First-principles data

trigonal Ga4Te3Se [P3m1, no. 156] by r²SCAN+D3(BJ) → mean atomic volume 28.9 A^3/atom
monoclinic CrCa3SrO6 [C2/c, no. 15] by PBE+U → mean atomic volume 13.5 A^3/atom
rutile nickel difluoride [P4_2/mnm, no. 136] by LDA → mean atomic volume 10.4 A^3/atom; vs experiment: volume 11.11 Å³/atom (diffraction)
tetragonal MgPbS2 [I4/mcm, no. 140] by PET-OMat-S (machine-learned potential) → mean atomic volume 22.2 A^3/atom
rhombohedral Al2PAs [R3m, no. 160], -1% biaxial strain parallel to (0001) by GGA-PBEsol → mean atomic volume 21.4 A^3/atom
rhombohedral PdCo [R-3m, no. 166] by MACE-MPA-0 (machine-learned potential) → mean atomic volume 13.5 A^3/atom
face-centered cubic copper by PBE+D3(BJ) → mean atomic volume 11.4 A^3/atom; vs experiment: volume 11.81 Å³/atom (diffraction)
1T-palladium ditelluride, P = 6 GPa by PET-MAD-S 1.6 (machine-learned potential) → mean atomic volume 22.9 A^3/atom; vs experiment: PdTe2 (P-3m1) at ambient pressure: volume 23.90 Å³/atom (113 K, diffraction)
monoclinic Mo2WNbS8 [Cm, no. 8], +1.2% [010] uniaxial strain by GFN1-xTB (tight binding) → mean atomic volume 17.0 A^3/atom
rhombohedral GaInMgO4 [R3m, no. 160] by GGA-PBEsol → mean atomic volume 11.7 A^3/atom
hexagonal NbZrB4 [P6/mmm, no. 191] by WC → mean atomic volume 9.6 A^3/atom
hexagonal SnGe [P6_3mc, no. 186] by PET-OMAD-S (machine-learned potential) → mean atomic volume 28.5 A^3/atom